First-principles data

| compound | space group | theory | result | experiment |
|---|---|---|---|---|
| AlPS₄ | I-4 | PET-OMat-S (machine-learned potential) | average volume per atom 24 Å3/atom | AlPS4 (P222): volume = 23.99 Å³/atom (diffraction) |
| HfNbCN | P3m1 | WC | electronic DOS in a window of about ±0.2 eV centered on the Fermi energy 0.173 states/eV per atom; mean Fermi velocity ⟨v_F⟩ 4.791 10⁵ m/s | - |